We ran DFT-r2SCAN on Ru6Pd (space group R-3m, no. 166) and found that its average volume per atom is 14 Å³ per atom.
When AlCuMg2Te4 (space group I-42m, no. 121) is calculated with DFT-HSE06, the average volume per atom is 31 Å³ per atom.
We ran DFT-r2SCAN on Pd5AuSn3 (space group P63/mcm) (at 2.5 GPa) and found that its average volume per atom is 17 Å³ per atom.
When ZnCu2GeSTe3 (space group Cm, no. 8) (ε_biax = +1.2% in the (001) plane) is calculated with DFT-r2SCAN, the average volume per atom is 25 Å³ per atom.
When rutile SnO2 (space group P42/mnm) is calculated with PET-OMat-S (machine-learned potential), the average volume per atom is 13 Å³ per atom. As measured, it has a volume of 11.97 Å³/atom (diffraction).
When Al2Sr2O5 (space group Immm, no. 71) is calculated with DFT-HSE06, the average volume per atom is 20 Å³ per atom.
We ran DFT (LDA) on ordered Sn1.5Ge0.5Pb5 (space group R3m, no. 160) and found that its average volume per atom is 38 Å³ per atom.
We ran r2SCAN+D3(BJ) on InGa2TeSe2 (space group P3m1) (at 0.5 GPa) and found that its average volume per atom is 28 Å³ per atom.
We ran optPBE-vdW on TiBi2RuO6 (space group R3) and found that its average volume per atom is 13 Å³ per atom.
When GaZnNb (space group P6_3/mmc, no. 194) is calculated with DFT-r2SCAN, the average volume per atom is 15 Å³ per atom.
When Rh3CaGe2 (space group P6/mmm, no. 191) (uniaxially strained by -3% along [0001]) is calculated with OFR2, the average volume per atom is 17 Å³ per atom.
When HoSeH (space group P-6m2, no. 187) is calculated with DFT-r2SCAN (remark: not the ground state), the average volume per atom is 16 Å³ per atom.
We ran DFT-PBEsol on Ba3N2 (space group P-3m1, no. 164) and found that its average volume per atom is 29 Å³ per atom.
When Ni5PdFeMn (space group Amm2, no. 38) is calculated with DFT-HSE06, the average volume per atom is 12 Å³ per atom.
We ran DFT-HSE06 on TiCu2Se2Te (space group Imm2, no. 44) (ε_biax = +3% in the (001) plane) and found that its average volume per atom is 24 Å³ per atom.
When Hf3Fe4Al (space group R-3m) is calculated with DFT-HSE06, the average volume per atom is 14 Å³ per atom.